Calculated properties

## tetragonal TlInTe<sub>2</sub> (I4/mcm, No. 140)
DFT-HSE06 results
calculated lowest direct bandgap: 1.21 eV
calculated electronic band gap E<sub>g</sub> with SOC included: 0.98 eV
crystallographic density D<sub>x</sub>: 7.01 g/cm^3
signed distance to the hull of all other phases (positive above): -69 meV atom⁻¹
experiment: band gap = 0.86 eV (indirect)

## tetragonal Cs<sub>3</sub>Sr<sub>2</sub>F<sub>7</sub> (I4/mmm, No. 139)
DFT-HSE06 results
calculated lowest direct bandgap: 7.99 eV

## Li3DyAs2 (P-3m1)
DFT-HSE06 results
remark: 4f levels left out
calculated lowest direct bandgap: 1.69 eV
calculated electronic band gap E<sub>g</sub> with SOC included: 0.53 eV

## RbAgIn2O4 (P-6m2)
DFT-HSE06 results
calculated lowest direct bandgap: 3.13 eV
calculated electronic band gap E<sub>g</sub> with SOC included: 2.17 eV

## Th2S3-type Ti2O3 (Pnma)
r2SCAN+U results
calculated lowest direct bandgap: 0.88 eV

## tetragonal SrBeSi<sub>2</sub>S<sub>6</sub> (I4/mcm, No. 140)
DFT-HSE06 results
calculated lowest direct bandgap: 4.23 eV

## tetragonal CuAlTe<sub>2</sub> (I-42d, No. 122)
DFT-HSE06 results
calculated lowest direct bandgap: 2.19 eV
experiment: band gap = 2.18 eV (single crystal, 80 K, absorption edge from transmission and reflection)

## hexagonal Ba<sub>3</sub>SnO (P6<sub>3</sub>/mmc, No. 194)
r2SCAN+rVV10 results
calculated lowest direct bandgap: 0.32 eV